1. Al2Mg2Ca in No. 139: DFT-r2SCAN Vzz at the Ca nucleus 1.12 ×10²¹ V/m², quadrupole asymmetry parameter for calcium 0.00, modulus of the calcium nuclear quadrupole coupling e²Qq/h 1.11 MHz, max. NQR freq. (Ca) 0.237 MHz, Vzz at the Mg nucleus -0.69 ×10²¹ V/m², quadrupole asymmetry parameter for magnesium 0.00
2. ZnAg3Na3F8 in No. 166: DFT-r2SCAN enthalpy of formation -2.2 eV/atom
3. Mn8NbTa3 in No. 156: DFT-r2SCAN Vzz at the Nb nucleus -3.63 ×10²¹ V/m², quadrupole asymmetry parameter for niobium 0.88, modulus of the niobium nuclear quadrupole coupling e²Qq/h 28.1 MHz, max. NQR freq. (Nb) 4.36 MHz
4. BiSrBSe4 in No. 12: r²SCAN+rVV10 closest B–Se contact distance 1.92 angstrom, closest Bi–Se contact distance 2.67 angstrom, closest Sr–Se contact distance 3.18 angstrom
5. AgPtH2Cl8 in C2/m: r²SCAN+rVV10 electron occupation of the 4d subshell per silver atom 9.5, Ag 4d-band center vs. VBM (occupied states) -3.34 eV, electron occupation of the 5d subshell per platinum atom 8.0, Pt 5d-band center vs. VBM (occupied states) -3.87 eV, electron occupation of the 1s subshell per hydrogen atom 0.4, H 1s-band center vs. VBM (occupied states) -5.35 eV
6. MgCaSr2Se4 in No. 10: r²SCAN+rVV10 bulk modulus K 52 GPa
7. Ba3Zn8 in Immm: DFT-r2SCAN ε′(633 nm) -11, imaginary dielectric function ε2(633 nm) 12
8. C4H10N8O6Sr in No. 2: r²SCAN+rVV10 V/N 9 Å³/atom [expt.: volume 9.76 Å³/atom (153 K, diffraction)]
9. (NH4)2FeF5·H2O in No. 60: DFT-HSE06 calculated energy gap 5.1 eV
10. ZnCd4Ca3O8 in No. 12: DFT-r2SCAN enthalpy of formation -2.0 eV/atom
11. Li2LaPrO2Te2 in P4mm: DFT-r2SCAN V/N 22 Å³/atom
12. Ga4Y5 in No. 12: DFT-r2SCAN net magnetization 0.073 T, spin polarization P at the Fermi energy 45 %
13. Nb3SiC in No. 63: DFT-r2SCAN mean Nb Bader volume 14.1 Å^3, mean Si Bader volume 18.2 Å^3, mean C Bader volume 11.3 Å^3
14. Bi2ZrMg in No. 123: r²SCAN+rVV10 V/N 25 Å³/atom
15. Zr9LaO20 in No. 1: DFT-r2SCAN hole mass 22° off the a-axis 6.5 m0, hole effective mass along a direction 24° from [1−11] 9.0 m0, hole effective mass along a direction 18° from [1−1−1] 16 m0
16. AlNiMn2 in No. 119: DFT-r2SCAN CIELAB lightness 76, colour parameter a* 3, color parameter b* -3, colour coordinate C* (CIELAB) 4
17. Cd4PoSe3 in Pmm2: r²SCAN+rVV10 shifted to the HSE06 gap calculated blueshift of the absorption onset from the bandgap 0.16 eV, absorption threshold for vertical transitions at α = 10 μm⁻¹ 2.55 eV, linear absorption coefficient (direct transitions, 589 nm) 7.2 per μm, ideal solar cell efficiency for a 0.5 μm thick absorber with direct absorption only 17.2 %
18. SnCsH in No. 11: r²SCAN+rVV10 electron occupation of the 5p subshell per cesium atom 6.0, Cs 5p-band center vs. VBM (occupied states) -9.68 eV, electron occupation of the 5s subshell per tin atom 1.6, Sn 5s-band center vs. VBM (occupied states) -6.52 eV, electron occupation of the 5p subshell per tin atom 2.9, Sn 5p-band center vs. VBM (occupied states) -1.87 eV
19. Ag4SeF2 in No. 43: DFT-r2SCAN PDOS(EF) of silver 4d orbitals per eV per atom of Ag 0.006, PDOS(EF) of selenium 4p orbitals per eV per atom of Se 0.032, PDOS(EF) of fluorine 2p orbitals per eV per atom of F 0.002
20. C14H11FN2O3 in No. 9: r²SCAN+rVV10 n-type DOS effective mass 9.1 m0, conduction band effective density of states Nc at 300 K 6.9e+20 cm^-3, energy distance from the lowest conduction band to the next 0.00 eV, hole mass 2.0 m0, density of states effective mass of holes 5.7 m0, valence-band effective DOS at 300 K 3.4e+20 cm^-3
21. Y3Se4O12F in No. 173: DFT-r2SCAN electron effective mass 9.30 m0
22. Ir3Ge7-type Mo3Sb7: DFT-r2SCAN PDOS(EF) of molybdenum 4d orbitals per eV per atom of Mo 1.54, PDOS(EF) of antimony 5s orbitals per eV per atom of Sb 0.022, PDOS(EF) of antimony 5p orbitals per eV per atom of Sb 0.56
23. UPb2Na3S6 in No. 12: DFT-r2SCAN net spin moment 0.0 μ_B/atom
24. Al2Sr2BaP4 in No. 12: r²SCAN+rVV10 elastic constant C44 24.5 GPa, elastic constant C55 25.7 GPa, elastic constant C66 31.4 GPa, elastic constant C15 -1.8 GPa, elastic constant C25 -3.6 GPa, elastic constant C35 11.3 GPa
25. Mo2LaF11 in No. 72: r²SCAN+U electron occupation of the 5d subshell per lanthanum atom 0.8, La 5d-band center vs. VBM (occupied states) -4.61 eV, electron occupation of the 4f subshell per lanthanum atom 0.2, La 4f-band center vs. VBM (occupied states) -3.79 eV, electron occupation of the 4d subshell per molybdenum atom 3.4, Mo 4d-band center vs. VBM (occupied states) -3.79 eV
26. InMgCuTe3 in No. 8: r²SCAN+rVV10 elastic constant C44 21.7 GPa, elastic constant C55 19.1 GPa, elastic constant C66 12.2 GPa, elastic constant C15 -2.4 GPa, elastic constant C25 -5.5 GPa, elastic constant C35 7.8 GPa
27. CoMnGe in No. 156: DFT-r2SCAN closest Co–Ge contact distance 2.35 angstrom, closest Mn–Co contact distance 2.62 angstrom
28. SrRhAtO6 in P312: r²SCAN shifted to the HSE06 gap zero-frequency electronic refractive index 2.85, electronic contribution to the dielectric constant 8.13, zero-frequency electronic birefringence Δn(0) 1.042, birefringence at a wavelength of 589 nm 0.216, absorption threshold for vertical transitions at α = 1 μm⁻¹ 1.66 eV, calculated blueshift of the absorption onset from the bandgap 0.19 eV
29. VRb3Te2Se2 in No. 42: r²SCAN+rVV10 electron occupation of the 5p subshell per tellurium atom 4.8, Te 5p-band center vs. VBM (occupied states) -1.18 eV, electron occupation of the 4p subshell per selenium atom 4.8, Se 4p-band center vs. VBM (occupied states) -1.73 eV
30. IrCo2Sc5 in No. 140: DFT-r2SCAN (remark: metallic, and in good metals electrons carry most of the heat) ratio of bulk modulus to shear modulus 4.12, speed of longitudinal sound waves 4.64 km/s, transverse acoustic velocity 1.99 km/s, average sound velocity 2.24 km/s, θD 253 K, minimum lattice thermal conductivity κ_min 0.69 W/mK
31. monoclinic Li2SO4: DFT-r2SCAN bulk modulus K 40 GPa [expt.: Li2SO4 (fcc, Fm-3m): bulk modulus 19.7 GPa (single crystal, 920 K, calculated from measured elastic constants, Brillouin scattering)]
32. Yb2FeSbO7 in Imma: r²SCAN+U Vzz at the Fe nucleus 6.10 ×10²¹ V/m², quadrupole asymmetry parameter for iron 0.91, Vzz at the Sb nucleus 13.4 ×10²¹ V/m², quadrupole asymmetry parameter for antimony 0.38, modulus of the antimony nuclear quadrupole coupling e²Qq/h 176 MHz, max. NQR freq. (Sb) 51.4 MHz